Computed values

We ran GGA-PBEsol on LiMgSb in P63mc and found that its bulk modulus is 34 GPa.

When VMo5Al2 in P-4m2 is calculated with GGA-PBEsol, the bulk modulus is 231 GPa.

We ran HLE16 on Cs2GaCl5 in I4mm and found that its mean electron mass is 1.26 m_e.

When Nb2MoAl intermetallic in P42/mmc (on the lattice of V2MoAl) is calculated with r²SCAN, the phonon-limited resistivity at 300 K is 67.7 μΩ cm.

When tantalum niobium titanium nitride (TaNb2Ti2N5) in P3m1 is calculated with HSE, the theoretical band gap is 0.00 eV.

When cadmium calcium telluride (CdCaTe2) in P4/mmm is calculated with HISS (remark: without LO-TO splitting), the top optical phonon is 190 cm-1.

When rock-salt burnt lime in Fm-3m (at 8 GPa) is calculated with r²SCAN, the volume is 13.0 Å³/atom. In experiments on CaO (Fm-3m) at ambient pressure, the volume is 13.97 Å³/atom (293 K, diffraction).

When SnZn4SiO8 in F-43m is calculated with r²SCAN (remark: doubtful), the hole mass (harmonic mean over directions) is 2.371 m_e.

When ordered Ga0.5Al0.5P in P-4m2 (at 6 GPa) is calculated with r²SCAN, the change in volume is -5.751 %.

We ran PET-MAD-S 1.6 (machine-learned potential) on Au2Ca2AsP in P3m1 (+3.6% shear strain between [0001] and [11-20]) (remark: doubtful; without LO-TO splitting) and found that its top optical phonon is 218 cm-1.

We ran N12-SX on molybdenum manganese silicide (MoMn2Si) in Fm-3m and found that its density of states within about 0.2 eV of the Fermi level is 0.180 states/eV per atom and its mean Fermi velocity is 2.125 10⁵ m/s.

We ran GGA-PBEsol on sodium indium gallium selenide (Na2InGaSe4) in I-42m and found that its theoretical smallest direct gap is 0.936 eV.

When PbSn2SiO8 in C2/m is calculated with r²SCAN (remark: doubtful: two programs disagree under PBEsol), the theoretical smallest direct gap is 0.885 eV.

When Ga4In2PAs5 in Pmm2 (-3.6% uniaxial strain along [001]) is calculated with GW (G₀W₀@r2SCAN), the theoretical band gap is 1.09 eV.

When VPt intermetallic in P4/mmm is calculated with GGA-PBEsol (remark: without LO-TO splitting), the top optical phonon is 230 cm-1.

We ran optB88-vdW on Zn2Be2TeSe3 in Pm (-2% biaxial strain in the (100) plane) and found that its energy relative to the unstrained cell is 7.648 meV/atom and its mean in-plane stress, positive in tension is -2.917 GPa.